At the DFT (r2SCAN) level, TaLu₃O₇ in C222₁, orthorhombic shows a theoretical lowest direct bandgap of 3.96 eV. According to hybrid DFT (HSE06), CoPS in P21/c has a theoretical lowest direct bandgap of 0.94 eV. At the hybrid DFT (HSE06) level, PbF₄ in I4₁/a, tetragonal shows a theoretical lowest direct bandgap of 3.70 eV. According to hybrid DFT (HSE06), Al₆C₃N₂ in R3̄m, rhombohedral has a theoretical lowest direct bandgap of 1.27 eV. At the hybrid DFT (HSE06) level, Ca2CdSb2 in Cmc21 shows a theoretical lowest direct bandgap of 1.24 eV, a density of 4.81 g/cm³ and a signed distance to the hull of all other phases (positive above) of -51 meV atom⁻¹. According to hybrid DFT (HSE06), NaGa2AlF6 in Fm-3m has a theoretical lowest direct bandgap of 5.14 eV. At the hybrid DFT (HSE06) level, Pd₂I₅Br in Cc, monoclinic shows a theoretical lowest direct bandgap of 0.62 eV. At the DFT (r2SCAN) level, MnB₄O₆N in I4̄m2, tetragonal shows a theoretical lowest direct bandgap of 0.46 eV. At the hybrid DFT (HSE06) level, PHF₂ in P1̄, triclinic shows a theoretical lowest direct bandgap of 4.14 eV. According to hybrid DFT (HSE06), Tl₂CsBr₂Cl in I4/mmm, tetragonal has a theoretical lowest direct bandgap of 3.66 eV. At the hybrid DFT (HSE06) level, IrTeBr in C2/m, monoclinic shows a theoretical lowest direct bandgap of 1.52 eV. According to DFT (r2SCAN), Ga₃Na₄As₃O₂ in P3m1, trigonal (spin polarization neglected) has a theoretical lowest direct bandgap of 1.22 eV. According to hybrid DFT (HSE06), CoBaRbH₆ in F4̄3m, cubic has a theoretical lowest direct bandgap of 4.30 eV. At the hybrid DFT (HSE06) level, brannerite-type V₂CdO₆ in C2/m, monoclinic shows a theoretical lowest direct bandgap of 3.68 eV. According to hybrid DFT (HSE06), ThMg₂I₆ in P3m1, trigonal has a theoretical lowest direct bandgap of 1.36 eV. According to hybrid DFT (HSE06), kuksite (Pb₃Zn₃TeO₁₄P₂) has a theoretical lowest direct bandgap of 4.90 eV, a theoretical SOC-corrected band gap of 4.46 eV, a density of 6.35 g/cm³ and a signed distance to the hull of all other phases (positive above) of -28 meV atom⁻¹. When Pb3Zn3TeO14P2 (P321) is measured, the band gap is 4.9 eV (trigonal) and the density is 6.469 g/cm³ (trigonal, X-ray density, X-ray diffraction). According to hybrid DFT (HSE06), 1T-Sc₂CCl₂ has a theoretical lowest direct bandgap of 2.01 eV. According to hybrid DFT (HSE06), stannite SnCdCu₂Se₄ in I4̄2m, tetragonal has a theoretical lowest direct bandgap of 0.61 eV. When it is measured, the band gap is 0.89 eV (tetragonal). At the hybrid DFT (HSE06) level, Cu₂La₄O₄Se₃ in R3̄m, rhombohedral shows a theoretical lowest direct bandgap of 2.28 eV. At the hybrid DFT (HSE06) level, InZnTe₂Br in I4̄2d, tetragonal shows a theoretical lowest direct bandgap of 2.14 eV and a theoretical SOC-corrected band gap of 1.87 eV. At the hybrid DFT (HSE06) level, Fe2GaMoO6 in R3 shows a theoretical lowest direct bandgap of 1.41 eV and a density of 6.00 g/cm³. According to hybrid DFT (HSE06), NiK₂Br₆ in P6₃mc, hexagonal has a theoretical lowest direct bandgap of 1.28 eV. According to r²SCAN+rVV10, InYBa₂Se₅ in P1̄, triclinic has a theoretical lowest direct bandgap of 2.28 eV. Measurements on InYBa2Se5 (Cmc21) find a band gap of 2.31 eV (powder, diffuse reflectance). According to r²SCAN+rVV10, MoOBr3 in P42nm has a theoretical lowest direct bandgap of 0.84 eV. At the hybrid DFT (HSE06) level, Sn₂LiNaS₅ in C222₁, orthorhombic shows a theoretical lowest direct bandgap of 3.00 eV. According to hybrid DFT (HSE06), PbAl₂As₂Se in R3m, rhombohedral has a theoretical lowest direct bandgap of 1.72 eV. At the hybrid DFT (HSE06) level, SrCsCl₃ in R3̄, rhombohedral shows a theoretical lowest direct bandgap of 6.53 eV. According to hybrid DFT (HSE06), PtAcSb in F4̄3m, cubic has a theoretical lowest direct bandgap of 0.06 eV. At the hybrid DFT (HSE06) level, CdAsP in P4₃22, tetragonal shows a theoretical lowest direct bandgap of 1.18 eV. According to hybrid DFT (HSE06), MnSr₂SbO₆ in I4/mmm, tetragonal has a theoretical lowest direct bandgap of 1.99 eV. According to r²SCAN+U, Fe₂Co₂Cs₃O₈ in P1, triclinic has a theoretical lowest direct bandgap of 0.91 eV. According to hybrid DFT (HSE06), Sn₂Tl₂Te₃ in I2₁3, cubic has a theoretical lowest direct bandgap of 1.05 eV.